DFT results

We ran DFT-HSE06 on LaLuAl<sub>2</sub>O<sub>6</sub> [P-3m1] (at 15 gigapascals) and found that its calculated band gap is 5.46 eV.
We ran HSE06+D3 on SrAt2 [P-3m1] and found that its calculated band gap is 3.79 eV.
We ran WC on Mo [Im-3m] (-2.4% uniaxial strain along [001]) and found that its calculated band gap is 0.00 eV. When unstrained Mo (Im-3m) is measured, the band gap is 0 eV (a metal, no gap).
When B1 magnesium oxide is calculated with GW (G0W0@HSE06), the calculated band gap is 8.20 eV. In the lab, it shows a band gap of 7.77 eV.
We ran DFT-PBEsol on Cu<sub>4</sub>P<sub>3</sub>S<sub>4</sub> [P-1] (under biaxial strain of -2.4% in the (001) plane) and found that its calculated band gap is 0.88 eV.
When IrAuS4 [P2/m] is calculated with DFT-PBEsol, the calculated band gap is 0.31 eV.
We ran DFT (LDA) on PSiF7 [P-1] and found that its calculated band gap is 3.73 eV.
When NbMo2Mn6Si3 [C2/m] is calculated with DFT-HSE06, the calculated band gap is 0.00 eV.
When AgAlS2 [R-3m] is calculated with DFT-HSE06, the calculated band gap is 2.68 eV. In experiments on AgAlS2 (I-42d), the band gap is 3.13 eV (single crystal, room-temperature gap).
We ran DFT-HSE06 on Rb<sub>2</sub>InGaAs<sub>2</sub>O [Cm] and found that its calculated band gap is 1.64 eV.
We ran DFT-HSE06 on ordered Fe<sub>2</sub>Si<sub>1.5</sub>Ge<sub>1.5</sub> [C222] (-0.75% uniaxial deformation along [001]) and found that its calculated band gap is 0.74 eV.
We ran mBEEF on α-carbon tetrafluoride [C2/c] (at 4 gigapascals) and found that its calculated band gap is 11.07 eV.
When GaBSb<sub>2</sub> [R3m] (using the InBSb<sub>2</sub> cell parameters) is calculated with DFT-PBEsol, the calculated band gap is 0.00 eV.
We ran WC on FeIrNi6 [P4/mmm] and found that its calculated band gap is 0.00 eV.
When ordered Rb<sub>2</sub>MgSn<sub>0.5</sub>Si<sub>0.5</sub> [Amm2] is calculated with DFT-HSE06, the calculated band gap is 0.45 eV.
When ScGe<sub>2</sub>BiTe<sub>5</sub> [P3m1] (under biaxial strain of -2% in the (0001) plane) is calculated with GW (G0W0@PBEsol), the calculated band gap is 0.73 eV.
When ordered As<sub>2</sub>S<sub>1.5</sub>Te<sub>1.5</sub> [Cm] (using the Sb<sub>4</sub>S<sub>3</sub>Te<sub>3</sub> cell parameters) is calculated with B3LYP, the calculated band gap is 1.08 eV.
We ran DFT-HSE06 on Pb<sub>3</sub>Si<sub>3</sub>N<sub>8</sub> [P-6] and found that its calculated band gap is 1.30 eV.
When Pd3TeSSe4 [P3m1, no. 156] is calculated with rev-vdW-DF2, the calculated band gap is 0.00 eV.
When Fe2Se3 [R-3] (spins ferromagnetic) is calculated with DFT-HSE06, the calculated band gap is 0.00 eV.
When ScPd<sub>6</sub>Ge<sub>2</sub> [P-62m] is calculated with DFT-HSE06, the calculated band gap is 0.00 eV.
We ran GW (G0W0@HSE06) on urea (CH<sub>4</sub>N<sub>2</sub>O) (at 2 gigapascals) and found that its calculated band gap is 8.52 eV. In experiments on CH4N2O (P-421m) at ambient pressure, the optical gap is 6.18 eV (optical data).
When LaCe<sub>2</sub>Fe<sub>3</sub>Ge<sub>9</sub> [Fmm2] (under biaxial strain of +0.5% in the (001) plane) is calculated with DFT-HSE06, the calculated band gap is 0.00 eV.
When Sc2MnCuC [P4/mmm] is calculated with PBEsol+DMFT (remark: not the ground state), the calculated band gap is 0.00 eV.